First-principles data

Calculations on Nb2MnSi6 (C222) with DFT-PBEsol yield a D(E) averaged from about 0.2 eV below to about 0.2 eV above EF of 0.254 states/eV per atom, an electron spin polarization in an energy window around EF of -57.77 % and a max. atomic spin moment ms of 1.122 μB.

With DFT (r2SCAN), we obtain for VPtNi (Pmmm) ((001)-plane biaxial strain: +3%) a D(E) averaged from about 0.2 eV below to about 0.2 eV above EF of 0.845 states/eV per atom.

Calculations on CoNiGeSi (P21) ((001)-plane biaxial strain: +0.8%) with WC yield a D(E) averaged from about 0.2 eV below to about 0.2 eV above EF of 0.466 states/eV per atom, a strain energy of 1.352 meV/atom and an avg. in-plane stress (+ = tension) of 2.132 GPa.

With LAK, we obtain for L12 Fe3Pt (Pm-3m) a D(E) averaged from about 0.2 eV below to about 0.2 eV above EF of 0.914 states/eV per atom, an electron spin polarization in an energy window around EF of -77.77 % and a max. atomic spin moment ms of 3.190 μB. Experimentally, Fe3Pt (Pm-3m) has an ordered moment of 2.7 μB (for Fe).